Calculated properties

With HSE06, we obtain for Ta2SnSi3C6 (P1) (on the lattice of Ge2SnSi3C6) a calculated bandgap of 0.00 eV.

Calculations on trigonal Mn4FeAl2O (P-3m1) with PBEsol (remark: doubtful) yield a net magnetization of 0.97 μ_B/atom.

Calculations on orthorhombic BaP2O4H4 (Ccce) with MS-B86bl yield a calculated smallest valence-to-conduction band gap at the same k-point of 5.881 eV.

Calculations on rhombohedral Nb3Mo3GaGe (R3) with PBEsol yield a lowest optical-branch frequency at the BZ center (negative for an imaginary mode) of 134.9 1/cm.

With optB88-vdW, we obtain for trigonal Sn6GeSi5 (P3m1) (remark: doubtful: it includes the strain energy of another functional's geometry) a formation energy per atom of 0.17 eV atom⁻¹.

Calculations on Cs4SnPb3Br12 (I4/m) with PBEsol yield a formation energy per atom of -1.40 eV atom⁻¹.

With r2SCAN, we obtain for FePTe (P21/c) (remark: doubtful) a m_e* of 1.20 m0.

Calculations on cubic Ir7Co (Fm-3m) with BLYP yield a mean density of states in a window of roughly ±0.2 eV centred on E_F of 1.217 states/eV per atom, an electron spin polarization in an energy window around E_F of 18.20 % and a maximum spin magnetic moment on a single atom of 0.801 Bohr magnetons.

With mBEEF, we obtain for monoclinic Ti6C5O (C2/m) a mean density of states in a window of roughly ±0.4 eV centred on E_F of 0.261 states/eV per atom.

With PBEsol0, we obtain for monoclinic Mg2MnIBr5 (Cm) (spins ferromagnetic) a maximum spin magnetic moment on a single atom of 4.551 Bohr magnetons.

With PET-OMAD-S (machine-learned potential), we obtain for Ca3Mg3In2Ga (P-62m) a formation energy per atom of -0.37 eV atom⁻¹.

Calculations on hexagonal KCdCO3F (P-6m2) with PBEsol+D3(BJ) yield a cell volume per atom of 13.6 Å3/atom. Experimentally, it has a volume of 14.44 Å³/atom (293 K, diffraction).

Calculations on hexagonal Ru9Rh (P-6m2) with SevenNet-0 (machine-learned potential) yield a formation energy per atom of 0.02 eV atom⁻¹.

Calculations on rhombohedral Sn5C4O (R-3m) with r2SCAN+D3(BJ) yield a cell volume per atom of 13.8 Å3/atom.

With LDA+U, we obtain for TlCrF6 (R-3) a net magnetization of 0.38 μ_B/atom.

With r2SCAN+D3(BJ), we obtain for trigonal ordered In0.125Ga0.875Te0.25Se0.75 (P3m1) (at 2 GPa) a lattice parameter along the a axis of 3.815 Å, a unit cell dimension c of 31.81 Å, a crystallographic density D_x of 5.517 g/cm^3, a ⟨d_NN⟩ of 2.477 Å, a shortest Te–X distance (X in the first shell) of 2.587 Å and a distance from Te to its farthest first-shell neighbor of 2.740 Å.

Calculations on tetragonal NbRu5CoAl5 (I-4m2) with OFR2 yield a mean density of states in a window of roughly ±0.4 eV centred on E_F of 0.579 states/eV per atom.

Calculations on cubic SrTiO3 (Pm-3m) (-2.4% biaxial strain in the (111) plane) with PBEsol (remark: without LO-TO splitting) yield a maximum zone-center phonon frequency (no LO-TO splitting) of 593 1/cm. In experiments on unstrained SrTiO3 (cubic perovskite, Pm-3m), the highest zone-centre phonon is 544 cm⁻¹ (single crystal, 300 K, infrared ellipsometry).

Calculations on tetragonal MgZn8 (I4/mmm) with PET-OMAD-S (machine-learned potential) yield a cell volume per atom of 14.7 Å3/atom.

With PBEsol, we obtain for wadsleyite (Mg2SiO4) (Imma) (at 5 GPa) a calculated smallest valence-to-conduction band gap at the same k-point of 4.782 eV. Measurements on Mg2SiO4 (forsterite, Pnma) at ambient pressure find an optical gap of 7.5 eV (single crystal, onset of absorption, possibly excitonic, band gap may be higher, optical transmission).

Calculations on Ag2Ge4O9 (Pca21) with HSE06 yield a calculated smallest valence-to-conduction band gap at the same k-point of 2.190 eV.

With PBEsol, we obtain for orthorhombic Co2NiAgAl4 (Pmm2) a calculated bandgap of 0.00 eV.

With r2SCAN, we obtain for Hf2SnGeO8 (Cmmm) a calculated bandgap of 2.65 eV.

Calculations on monoclinic Y2TiMoCSi2 (Cm) (Cm order with 33% unlike pairs) with PBEsol yield a mean density of states in a window of roughly ±0.4 eV centred on E_F of 0.601 states/eV per atom, an electron spin polarization in an energy window around E_F of -1.10 %, a maximum spin magnetic moment on a single atom of 0.436 Bohr magnetons and a configurational energy relative to the ordered Cm structure containing 100% unlike pairs of 7.252 meV/atom.

With r2SCAN, we obtain for tetragonal ordered In0.875Ga0.125Sb (P-4m2) a lattice parameter along the a axis of 4.602 Å, a unit cell dimension c of 26.02 Å, a crystallographic density D_x of 5.565 g/cm^3, a ⟨d_NN⟩ of 2.811 Å, a shortest Ga–X distance (X in the first shell) of 2.718 Å and a distance from Ga to its farthest first-shell neighbor of 2.718 Å.

With r2SCAN, we obtain for orthorhombic TiAg6Al5 (Cmmm) (+1% biaxial strain in the (001) plane) a distance from Al to its farthest first-shell neighbor of 2.988 Å and an out-of-plane strain normal to (001) of -1.543 %.

Calculations on monoclinic Ta2IrAl5 (C2/m) (+3.6% uniaxial strain along [010]) with r2SCAN yield a cell volume per atom of 16.0 Å3/atom.

With HSE06, we obtain for hexagonal LiZrPd2 (P63/mmc) a C33 of 214.8 GPa, a C44 of 41.45 GPa, a Poisson's ratio ν_H in the Hill approximation of 0.343, a longitudinal wave speed c_L in a polycrystal of 4.723 km/s, a transverse wave speed c_T in a polycrystalline solid of 2.308 km/s and a Debye characteristic temperature from elastic data of 302.8 K.

With SG4, we obtain for body-centered cubic Mo a cell volume per atom of 15.3 Å3/atom. In experiments on Mo (Im-3m), the volume is 15.57 Å³/atom (diffraction).

Calculations on rhombohedral NaYIn2I6 (R3) with HSE06 yield a calculated bandgap of 3.51 eV.

Calculations on delta-VPO5 with PBEsol yield a m_e* of 2.47 m0.

With r2SCAN+rVV10, we obtain for rhombohedral C6H18Cr2N12 (R-3) (at 1 GPa) a lowest optical-branch frequency at the BZ center (negative for an imaginary mode) of 67.60 1/cm.